ordered BaTe0.25Se0.75 [#221] | MACE-MPA-0+D3(BJ) (machine-learned potential) | volume: 37.7 Å³/atom
cesium tetrachloromercurate (Cs2HgCl4) [#4] | PBEsol | volume: 35.4 Å³/atom; vs expt.: Cs2HgCl4 (Pnma): volume = 35.14 Å³/atom (diffraction)
cobalt(II) selenide (CoSe) [#194] | SevenNet-0 (machine-learned potential) | volume: 14.5 Å³/atom; vs expt.: volume = 15.12 Å³/atom (diffraction)
GaAlS3 [Cm] | PET-MAD-S 1.6 (machine-learned potential) | volume: 19.1 Å³/atom
B1 silver chloride | MACE-MPA-0+D3(BJ) (machine-learned potential) | volume: 21.1 Å³/atom; vs expt.: volume = 21.33 Å³/atom (diffraction)
Ag1 Te2 Y1 [#113] | PBEsol | volume: 28.0 Å³/atom
rutile hafnium oxide | PBEsol | volume: 12.3 Å³/atom; vs expt.: HfO2 (P21/c): volume = 11.53 Å³/atom (diffraction)
Ag2 Au3 In5 [#6] | LDA | volume: 20.4 Å³/atom
ordered Cd0.8Hg0.2Te [#44] | r2SCAN | volume: 35.3 Å³/atom
Au9 Hg1 Sn2 [#5] | r2SCAN | volume: 18.8 Å³/atom
beryllium aluminate (BeAl2O4) [#11] | MACE-MPA-0 (machine-learned potential) | volume: 10.6 Å³/atom; vs expt.: BeAl2O4 (Pnma): volume = 8.16 Å³/atom (diffraction)
Ge2 Pt6 Si1 [#174] | SevenNet-0 (machine-learned potential) | volume: 15.7 Å³/atom
Cu2Sb-type MnAlGe [P4/nmm] | MACE-MPA-0 (machine-learned potential) | volume: 14.7 Å³/atom; vs expt.: volume = 15.15 Å³/atom (diffraction)
karrooite (MgTi2O5) [Cmcm] | PBE | volume: 11.7 Å³/atom; vs expt.: volume = 11.37 Å³/atom (diffraction)
MnP-type nickel monosilicide | MACE-MPA-0 (machine-learned potential) | volume: 12.1 Å³/atom; vs expt.: volume = 12.09 Å³/atom (diffraction)
C6 Hf2 Si3 Ti1 [#157] | vdW-DF-cx | volume: 12.7 Å³/atom
Ni [Fm-3m] | PBE | volume: 10.9 Å³/atom; vs expt.: volume = 10.94 Å³/atom (diffraction)
Mg6Te5Se [P31m] | MACE-MPA-0 (machine-learned potential) | volume: 33.1 Å³/atom
Cu [Fm-3m] | PET-OMAD-S (machine-learned potential) | volume: 11.3 Å³/atom; vs expt.: volume = 11.81 Å³/atom (diffraction)
Ge1 In1 O7 Si1 Y1 [#1] | PBE | volume: 13.4 Å³/atom
L10 CuNi [P4/mmm] | r2SCAN | volume: 10.9 Å³/atom
TiNbC [P3m1] | PBE | volume: 13.6 Å³/atom
GaAlAsSb [P3m1] | PBEsol | volume: 25.7 Å³/atom
NaLiNb2O6 [R3] | PBEsol | volume: 11.3 Å³/atom
Ag1 Gd1 S2 [#160] | PBE | volume: 27.0 Å³/atom; vs expt.: Ag1 Gd1 S2 (P21): volume = 22.65 Å³/atom (diffraction)
Ge2 Sc1 Si2 V1 [#38] | PBEsol | volume: 15.3 Å³/atom
Al2 As3 Ga4 N1 P2 [#5] | PET-OMAD-S (machine-learned potential) | volume: 19.4 Å³/atom
Hf3Ta2WN6 [P-6] | SevenNet-0 (machine-learned potential) | volume: 11.9 Å³/atom
1T-TaS2 [P-3m1] | optB88-vdW | volume: 19.7 Å³/atom; vs expt.: TaS2 (Fmm2): volume = 35.06 Å³/atom (diffraction)
Ge1 Mn1 Nb1 [#189] | LDA | volume: 13.7 Å³/atom; vs expt.: volume = 14.94 Å³/atom (diffraction)
Ge2 Hf1 Si2 Ti1 [#22] | PBEsol | volume: 15.6 Å³/atom
BST50 (BaSrTi2O6) [#107] | PBEsol | volume: 12.5 Å³/atom